{"formula": "osbornite (titanium mononitride)", "xc": "GGA-PBEsol", "elastic constant C44 [GPa]": 171.6, "experiment": "C44 170 GPa (cubic)"}
{"formula": "hcp Ag", "sg": "P63/mmc", "case": "+3% biaxial strain in the (0001) plane, other dimensions held", "xc": "PET-OMat-S (machine-learned potential)", "lowest optical phonon at the zone centre (negative if imaginary) [cm⁻¹]": 68.41}
{"formula": "cadmium(II) oxide", "case": "2D sheet", "xc": "r²SCAN", "ionization potential [eV]": 4.3}
{"formula": "rhombohedral bismuth triselenide", "xc": "r2SCAN+D4", "bulk modulus [GPa]": 32, "experiment": "bulk modulus 32.9 GPa (powder, equation-of-state fit)"}
{"formula": "Ti3Ni3Ga2B", "sg": "Amm2", "case": "-1% biaxial strain in the (001) plane", "xc": "GGA-PBEsol", "calculated band gap [eV]": 0.0}
{"formula": "cadmium metavanadate", "sg": "Fm-3m, no. 225", "xc": "MACE-MPA-0 (machine-learned potential)", "volume [Å³/atom]": 12, "experiment": "CdV2O6 (C2/m): volume 12.01 Å³/atom (diffraction)"}
{"formula": "KSrZrNbO6", "sg": "P4/nmm, no. 129", "case": "ε_biax = +1.5% in the (001) plane", "xc": "GGA-PBEsol", "remark": "doubtful", "hole mass (harmonic mean over directions) [m_e]": 1.610}
{"formula": "CuSn3O4", "sg": "P4mm, no. 99", "case": "ε_biax = -0.8% in the (001) plane", "xc": "r2SCAN+D3(BJ)", "volume [Å³/atom]": 16}
{"formula": "TiInO3", "sg": "R3c", "xc": "GGA-PBE", "remark": "doubtful: it includes the strain energy of another functional's geometry", "formation energy [eV/atom]": -2.1}
{"formula": "TiMoS2Te2", "sg": "P-6m2", "case": "+1.5% biaxial strain in the (0001) plane, other dimensions held", "xc": "PBE+D3(BJ)", "magnetic moment [μB/atom]": 0.0}
{"formula": "WSeTe", "sg": "P-6m2", "xc": "rev-vdW-DF2", "electron effective mass [m_e]": 0.46}
{"formula": "Pb3Zn2S3Se2", "sg": "R3m, no. 160", "xc": "LDA", "electron effective mass [m_e]": 0.61}
{"formula": "PtNiCu3", "sg": "R3m, no. 160", "xc": "EAM (force field)", "volume [Å³/atom]": 12}
{"formula": "InAlO3", "sg": "R-3, no. 148", "xc": "HSEsol", "calculated smallest direct gap [eV]": 4.420}
{"formula": "ZrSnO4", "sg": "P-3m1, no. 164", "case": "ε_biax = -0.75% in the (0001) plane", "xc": "PBE+D3(BJ)", "volume [Å³/atom]": 14}
{"formula": "Ag5Cl4Br", "sg": "I4/mmm, no. 139", "xc": "GFN1-xTB (tight binding)", "elastic constant C13 [GPa]": 40.63, "elastic constant C33 [GPa]": 97.31, "elastic constant C44 [GPa]": 1.20}
{"formula": "Na2NiCoAs2", "sg": "P-4m2, no. 115", "xc": "PET-OMat-S (machine-learned potential)", "formation energy [eV/atom]": -0.3}
{"formula": "gallium(III) arsenide", "sg": "R-3m, no. 166", "case": "cell parameters taken from GaP", "xc": "GGA-PBE", "calculated band gap [eV]": 0.3, "experiment": "unstrained GaAs (sphalerite, F-43m): band gap 1.43 eV (at Γ)"}
{"formula": "In2PAs", "sg": "P-4m2, no. 115", "case": "ε_biax = -3% in the (001) plane", "xc": "GGA-PBE", "energy relative to the unstrained cell [meV/atom]": 13.27, "mean in-plane stress, positive in tension [GPa]": -2.527}
{"formula": "MnFe2CoPt8", "sg": "Pmm2, no. 25", "xc": "MACE-MPA-0 (machine-learned potential)", "volume [Å³/atom]": 15}
{"formula": "beta-indium monoselenide", "xc": "rev-vdW-DF2", "shear modulus (Hill average) [GPa]": 13.47, "Young's modulus (Hill average) [GPa]": 34.43, "elastic constant C11 [GPa]": 60.66, "elastic constant C12 [GPa]": 19.67, "elastic constant C13 [GPa]": 11.47}
{"formula": "arsenopyrite (iron sulfarsenide)", "case": "ε_biax = -1% in the (100) plane", "xc": "PET-MAD-S 1.6 (machine-learned potential)", "volume [Å³/atom]": 14, "experiment": "unstrained FeAsS (P21/c): volume 14.62 Å³/atom (diffraction)"}
{"formula": "IrCu2", "sg": "P-3m1, no. 164", "case": "ε_biax = -4.5% in the (0001) plane, all other strains zero", "xc": "CHGNet 0.3.0 (machine-learned potential)", "lowest optical phonon at the zone centre (negative if imaginary) [cm⁻¹]": 68.05}
{"formula": "Ge3Si3N8", "sg": "R3, no. 146", "case": "ε_biax = +2.25% in the (0001) plane", "xc": "PBE0@PBE", "calculated smallest direct gap [eV]": 4.499}